First-principles data

## CdHgZn2S4 in I-4, on the lattice of CdHgZn2Se4
PBEsol results
remark: without LO-TO splitting
ω_max(Γ): 249 1/cm

## Zr2VFe3 in R-3m, under 16 GPa
r2SCAN results
remark: doubtful; without LO-TO splitting
ω_max(Γ): 379 1/cm

## Lu2SiO5 in C2/c
r2SCAN results
remark: without LO-TO splitting
ω_max(Γ): 809 1/cm

## SrCuP in P63/mmc, keeping the BaCuP lattice
PBEsol results
remark: without LO-TO splitting
ω_max(Γ): 228 1/cm

## Sc3Co6In2Ga in C2/m
r2SCAN results
remark: without LO-TO splitting
ω_max(Γ): 284 1/cm

## K4CdP2 in R-3m
r2SCAN results
remark: without LO-TO splitting
ω_max(Γ): 344 1/cm
experiment: highest zone-centre phonon = 355 cm⁻¹ (powder, far-infrared absorption)

## Al3BN2Sb2 in P3m1
MACE-MPA-0 (machine-learned potential) results
remark: without LO-TO splitting
ω_max(Γ): 745 1/cm

## B2 RuAl in Pm-3m, +4.5% shear strain between [001] and [110]
r2SCAN results
remark: without LO-TO splitting
ω_max(Γ): 355 1/cm

## LiSrZrAu in F-43m
PBEsol results
remark: without LO-TO splitting
ω_max(Γ): 289 1/cm

## Ca3TaN3 in Cmcm
MACE-MPA-0 (machine-learned potential) results
remark: without LO-TO splitting
ω_max(Γ): 746 1/cm

## PNO in Cc
r2SCAN results
remark: without LO-TO splitting
ω_max(Γ): 1321 1/cm

## Mn2CSb in P63/mmc, keeping the Nb2CSb lattice
PBEsol results
remark: without LO-TO splitting
ω_max(Γ): 459 1/cm

## InGa2AlP4 in I-42m
r2SCAN results
remark: without LO-TO splitting
ω_max(Γ): 449 1/cm

## ScAgCuCd in F-43m, keeping the ScAgCuIn lattice
PBEsol results
remark: without LO-TO splitting
ω_max(Γ): 214 1/cm

## HfV2O4 in Imma
MACE-MPA-0 (machine-learned potential) results
remark: without LO-TO splitting
ω_max(Γ): 649 1/cm

## CuGeAsTe in R3m
r2SCAN results
remark: without LO-TO splitting
ω_max(Γ): 246 1/cm

## NbZr3Ti2N6 in P-3m1
PET-OMat-S (machine-learned potential) results
remark: without LO-TO splitting
ω_max(Γ): 536 1/cm

## Si6CSn2Ge3 in C2, +0.8% isotropic strain within the (001) plane
SevenNet-0 (machine-learned potential) results
remark: without LO-TO splitting
ω_max(Γ): 565 1/cm

## ordered Hg0.6Zn0.4Te in I-4m2
LDA results
remark: without LO-TO splitting
ω_max(Γ): 188 1/cm

## MgCd3Zn2O6 in P3m1
r2SCAN results
remark: without LO-TO splitting
ω_max(Γ): 617 1/cm

## GaB2As2Sb in P3m1
r2SCAN results
remark: without LO-TO splitting
ω_max(Γ): 658 1/cm

## TiNbVW in F-43m, under 3 GPa
PBEsol results
remark: without LO-TO splitting
ω_max(Γ): 248 1/cm

## TaV3 in Fm-3m
PBEsol results
remark: without LO-TO splitting
ω_max(Γ): 249 1/cm

## AuCu I, -1% uniaxial strain parallel to [110]
EAM (force field) results
remark: without LO-TO splitting
ω_max(Γ): 196 1/cm